Computed values

We ran GFN1-xTB (tight binding) on Ga2PAs (Cm) (+1.2% biaxial strain in the (010) plane) and found that its atomic volume is 25 Å³ per atom.
When trigonal HgMgS₂ (P3m1, trigonal) (+2% strain applied along the [0001] axis) is calculated with PBE0@PBE, the calculated lowest direct band-gap energy E_dir is 2.326 eV.
When tetragonal CoFe₂O₆Sr₃ (P4/mmm, tetragonal) is calculated with HSE06, the largest local spin magnetic moment μ_spin is 3.269 μB.
When NiPt (P2) is calculated with LDA (VWN), the net magnetization is 0.5 μ_B/atom. When Ni0.5Pt0.5 (alloy, Fm-3m) is measured, the saturation moment per atom is 0.22 μB (average moment per atom).
We ran PBE+U on CuCrO2F2 (P21/m) and found that its unit-cell parameter a is 6.320 Å, its b is 3.730 Å, its lattice parameter c is 6.588 Å and its β (conventional cell) is 112.2 deg.
We ran PBE on tetragonal BiK₃Nb₂O₉ (P4mm, tetragonal) (+1.2% biaxial strain parallel to (001)) and found that its density of electronic states g(E) within roughly 0.4 eV on either side of the Fermi level is 0.165 states/eV per atom and its mean in-plane stress σ_∥ (positive = tensile) is 3.832 GPa.
When SnSiO4 (P21/c) is calculated with TPSS, the atomic volume is 10 Å³ per atom.
When a two-dimensional structure of vanadium ditelluride (VTe₂) (with the lattice vectors of MoTe₂) is calculated with PBEsol (remark: doubtful), the density of electronic states g(E) within roughly 0.2 eV on either side of the Fermi level is 0.470 states/eV per atom and the spin polarization P close to the Fermi level is -14.00 %.
When tetragonal BST50 (BaSrTi₂O₆) (P4/mmm, tetragonal) is calculated with TASK (remark: doubtful), the directional harmonic mean hole mass ⟨1/m_h*⟩⁻¹ is 1.038 mₑ.
We ran PBEsol on a sheet of SbGaSe2Te (-0.5% biaxial strain in its plane) and found that its elastic strain energy is 0.538 meV per atom and its average in-plane stress σ_2D (+ tensile, − compressive) is -0.494 N/m.
We ran vdW-DF-C09 on monoclinic Ag₃Cu₃Sn₂ (Pm, monoclinic) (+1.5% biaxial strain parallel to (001)) and found that its density of electronic states g(E) within roughly 0.2 eV on either side of the Fermi level is 0.246 states/eV per atom.
We ran PBEsol on SnGe2Si3N8 (C2) (+2% biaxial strain in the (001) plane) and found that its elastic strain energy is 10.96 meV per atom and its mean in-plane stress σ_∥ (positive = tensile) is 7.970 GPa.